DFT results

r2SCAN+rVV10 predicts that InS (I4/mmm, No. 139) has a theoretical minimum direct band gap of 1.43 eV. In experiments on InS (orthorhombic, Pnnm), the smallest direct gap is 2.58 eV (single crystal, 10 K, optical absorption).
DFT-HSE06 predicts that Be3PdTe4 (P4_2/mmc, No. 131) has a theoretical minimum direct band gap of 2.02 eV.
DFT-HSE06 gives LiAlGe2Si5As2 (P3m1, No. 156) a theoretical minimum direct band gap of 0.30 eV.
DFT-HSE06 predicts that TeS2O8 (C2, No. 5) has a theoretical minimum direct band gap of 5.00 eV and a theoretical band gap including spin-orbit coupling of 4.92 eV.
DFT-HSE06 predicts that ordered InSe0.5S0.5 (P2_12_12_1, No. 19) has a theoretical minimum direct band gap of 2.20 eV.
DFT-HSE06 predicts that KAl3SnP4 (R3m, No. 160) has a theoretical minimum direct band gap of 2.14 eV.
DFT-HSE06 gives Ni5Al6O14 (P-1, No. 2) a theoretical minimum direct band gap of 4.74 eV.
DFT-HSE06 gives Te5S (C2, No. 5) a theoretical minimum direct band gap of 0.94 eV.
DFT-HSE06 predicts that BeB2O4 (I-4) has a theoretical minimum direct band gap of 9.00 eV.
r2SCAN+U gives VO2 (Pbca, No. 61) a theoretical minimum direct band gap of 0.36 eV.
DFT-HSE06 predicts that LiGeAsO5 (C2/m) has a theoretical minimum direct band gap of 5.28 eV.
DFT-HSE06 gives RbBaYWO6 (F-43m, No. 216) a theoretical minimum direct band gap of 3.97 eV.
r2SCAN+rVV10 gives Ba4Pt2Si (I-42d, No. 122) a theoretical minimum direct band gap of 0.36 eV.
r2SCANh gives ZnGaAlSiAs4 (I-4, No. 82) a theoretical minimum direct band gap of 2.04 eV and a mass per unit volume of 4.61 g/cm3.
r2SCANh gives Cs2AgIn3Te6 (C2/c) a theoretical minimum direct band gap of 2.02 eV, a theoretical band gap including spin-orbit coupling of 1.78 eV, a mass per unit volume of 5.03 g/cm3 and an energy relative to competing phases of -5 meV per atom.
DFT-HSE06 predicts that Cs4Hg3ZnIn2Ga2Te12 (C2/c, No. 15) has a theoretical minimum direct band gap of 1.78 eV.
DFT-HSE06 gives CaSnSe2 (R-3m) a theoretical minimum direct band gap of 1.44 eV.
DFT-HSE06 predicts that Al2SiSe (I-42d, No. 122) has a theoretical minimum direct band gap of 1.95 eV.
DFT-HSE06 predicts that Sc2In8O11 (I4/m, No. 87) has a theoretical minimum direct band gap of 2.46 eV.
DFT-HSE06 predicts that γ′-GaSe (R-3m, No. 166) has a theoretical minimum direct band gap of 1.70 eV and a theoretical band gap including spin-orbit coupling of 1.67 eV. Experiment gives GaSe (layered) a band gap of 2.05 eV (300 K, direct). Experiment gives GaSe (phase not stated) a smallest direct gap of 2.02 eV (single crystal, 298 K).
DFT-HSE06 gives Cs2CdGeTe4 (Fddd, No. 70) a theoretical minimum direct band gap of 1.62 eV and a theoretical band gap including spin-orbit coupling of 1.39 eV.
DFT-HSE06 gives Al2(CN2)3 (R-3c) a theoretical minimum direct band gap of 4.21 eV.
DFT-HSE06 gives LuTa7O19 (P-6c2, No. 188) a theoretical minimum direct band gap of 4.88 eV.
DFT-HSE06 gives Ca3PdP2 (Pnma) a theoretical minimum direct band gap of 0.76 eV.